DFT results

Formula & Space group & System & Theory & Remark & Result & lab value \\
\hline
LiTaO₃ & No. 63 & - & WC & - & calculated largest Eg near the Fermi energy 3.658 eV; calculated energy gap between occupied and unoccupied states 3.658 eV & LiTaO3 (R3c): band gap 4.8 eV (powder, UV-vis diffuse reflectance) \\
Sc₅Al₃N₈ & No. 99 & neutral Al on the Sc site (site 1 of 4), 32 atoms/cell & r2SCAN+D3(BJ) & - & calculated largest Eg near the Fermi energy 0.848 eV; calculated energy gap between occupied and unoccupied states 0.848 eV & - \\
HgZn₅S₄Se₂ & No. 1 & - & DFT (r2SCAN) & - & calculated largest Eg near the Fermi energy 1.466 eV; calculated energy gap between occupied and unoccupied states 1.466 eV & - \\
Ba₈AgAs₅ & No. 82 & Ge atom occupying an As lattice site (site 1 of 2), x_Ge = 5% & DFT (r2SCAN) & - & calculated largest Eg near the Fermi energy 0.544 eV; calculated energy gap between occupied and unoccupied states 0.000 eV & - \\
GaP & - & Se atom occupying a Ga lattice site, substitution level 1/16 & hybrid DFT (HSE06) & doubtful & calculated largest Eg near the Fermi energy 0.634 eV & undoped GaP (F-43m): band gap 2.2 eV (surface-barrier photoresponse) \\
InP & - & - & HISS & - & calculated largest Eg near the Fermi energy 1.877 eV; calculated energy gap between occupied and unoccupied states 1.877 eV & band gap 1.35 eV (300 K) \\
HfSnSi₂O₈ & No. 65 & - & DFT (PBEsol) & - & calculated largest Eg near the Fermi energy 2.774 eV; calculated energy gap between occupied and unoccupied states 2.774 eV & - \\
ZrV₂O₇ & No. 205 & Bi atom occupying a Zr lattice site, substitution level 1/4 & DFT (r2SCAN) & - & calculated largest Eg near the Fermi energy 1.656 eV; calculated energy gap between occupied and unoccupied states 0.123 eV & undoped ZrV2O7 (Pa-3): optical gap 2.05 eV (ceramic, 298 K, UV-vis absorption) \\
n = 2 Ruddlesden–Popper Sr₃Ti₂O₇ & - & - & B3PW91 & - & calculated largest Eg near the Fermi energy 3.666 eV; calculated energy gap between occupied and unoccupied states 3.666 eV & optical gap 3.22 eV (taken as an indirect gap, at an unstated temperature, by photocurrent spectroscopy) \\
RbScCr₂O₈ & No. 12 & neutral native Cr interstitial, 36 atoms/cell & DFT (PBEsol) & doubtful & calculated largest Eg near the Fermi energy 1.172 eV & - \\
KMgSbCl6 & P312 & - & r2SCAN+rVV10 & - & calculated largest Eg near the Fermi energy 3.709 eV; calculated energy gap between occupied and unoccupied states 3.709 eV & - \\
Ba₂UMnO₆ & No. 225 & Ta atom occupying a U lattice site, substitution level 1/4 & hybrid DFT (HSE06) & doubtful & calculated largest Eg near the Fermi energy 1.418 eV & - \\